Simulation summary

With PET-MAD-S 1.6 (machine-learned potential), we obtain for AgScTeSe in P2/m a volume of 24.5 A^3/atom.
Calculations on Pt2Fe5Mn in I4/mmm with optPBE-vdW yield an average DOS within approximately ±0.2 eV of the Fermi level of 1.222 states/eV per atom, a degree of spin polarisation around E_F of -29.69 % and a highest spin magnetic moment among all atomic sites of 2.911 μB.
With DFT-HSE06, we obtain for GaNiPtPd in P4/nmm a volume of 13.5 A^3/atom.
With DFT-PBEsol, we obtain for AlNbTiC in P-3m1 (P-3m1 ordering, 17% unlike pairs) a formation energy from the elements of -0.69 eV/atom.
With DFT-r2SCAN, we obtain for Cd5SnSeTe5 in Pm a directionally averaged hole effective mass (harmonic mean) of 0.800 m_0.
With non-SCC DFTB+LJ (tight binding), we obtain for MoS3 in Pnma (+2.4% equibiaxial strain in (001), other strain components zero) (remark: doubtful) a directionally averaged hole effective mass (harmonic mean) of 2.707 m_0.
Calculations on IrCdF6 in R-3 (constrained to the HgIrF6 lattice) with SevenNet-0 (machine-learned potential) yield a bulk modulus of 12 GPa.
Calculations on BaSr2CdSb2O in I4mm with DFT (LDA) (remark: doubtful: it includes the strain energy of another functional's geometry) yield a formation energy from the elements of -1.29 eV/atom.
With SevenNet-0 (machine-learned potential), we obtain for YAuGa in C2/m a volume of 21.1 A^3/atom.
With MS2, we obtain for HgAsSb in P3m1 a volume of 24.4 A^3/atom.
With DFT-HSE06, we obtain for FeSeO4 in Cmcm (remark: not the ground state; doubtful: it relaxed to a cell whose proportions differ from the given one's by over 8%) a volume of 11.4 A^3/atom.
Calculations on AlNaSe2 in I-42d with mBEEF (remark: doubtful: it relaxed to a cell whose proportions differ from the given one's by over 8%) yield a formation energy from the elements of -1.21 eV/atom.
With DFT-r2SCAN, we obtain for AlNi6Mg5 in Immm (constrained to the Mg5Pt6Al lattice) an average DOS within approximately ±0.4 eV of the Fermi level of 0.465 states/eV per atom, an arithmetic mean of the Voigt and Reuss shear moduli of 40.95 GPa, an E_Hill of 98.45 GPa, a Poisson's ratio (Voigt–Reuss–Hill average) of 0.202, a polycrystalline P-wave velocity of 4.908 km/s and a polycrystalline transverse sound velocity of 2.998 km/s.
Calculations on Pb2H3Br in P-3m1 with RPA@r2SCAN yield a formation energy from the elements of 0.09 eV/atom.
With DFT-HSE06, we obtain for monoclinic BiBaO3 in C2/m (6 GPa) a volume of 15.7 A^3/atom. In the lab, BiBaO3 (C2/m) at ambient pressure shows a volume of 16.35 Å³/atom (diffraction).
Calculations on GdKTe2 in R-3m ([1-100] axis strained uniaxially by +1.5%) with DFT-PBEsol yield a c-axis length of 24.15 angstrom, a mass density of 5.341 g/cm³, a ⟨d_NN⟩ of 3.190 angstrom, a shortest bond length from Te to its first coordination sphere of 3.093 angstrom, a first-shell Te bond distance (max.) of 3.487 angstrom and an average strain perpendicular to the loading direction of -0.415 %. In the lab, unstrained GdKTe2 (R-3m) shows c = 24.433 Å (single crystal, single-crystal X-ray diffraction).
Calculations on Sn2Cd2Sr3 in Immm with PET-MAD-S 1.6 (machine-learned potential) yield a bulk modulus of 33 GPa.
Calculations on LiGeBiTe3 in P3m1 with rev-vdW-DF2 yield a formation energy from the elements of -0.40 eV/atom.
Calculations on Ge6Si3C in R3m ((0001)-plane biaxial strain: +1.2%) with PET-MAD-S 1.6 (machine-learned potential) yield a volume of 20.2 A^3/atom.
With DFT-HSE06, we obtain for InMg3Zn4La4 in Pm a volume of 25.7 A^3/atom.
With DFT-HSE06, we obtain for ZnO in P3m1 (+3.6% biaxial strain in the (0001) plane) a computed band gap of 2.39 eV. As measured, unstrained ZnO (phase not stated) has a band gap of 3.44 eV (single crystal, 1.2 K, from exciton A series limit, exciton reflection spectra).
Calculations on Rh5Cu2 in Immm (-1.2% uniaxial strain along [001]) with DFT-r2SCAN yield a volume of 13.1 A^3/atom.
With AM05, we obtain for Ru3V in I4/mmm (remark: doubtful: it includes the strain energy of another functional's geometry) a formation energy from the elements of -0.04 eV/atom.
Calculations on In9PdNi5 in P31m with DFT-HSE06 yield an average DOS within approximately ±0.4 eV of the Fermi level of 0.258 states/eV per atom.